Computed values

We ran rev-vdW-DF2 on BN [No. 187] (biaxial ε_∥ = -1.5%, (0001) plane) and found that its atomic volume is 8.6 Å^3/atom. Experiment gives unstrained BN (F-43m) a volume of 5.91 Å³/atom (diffraction).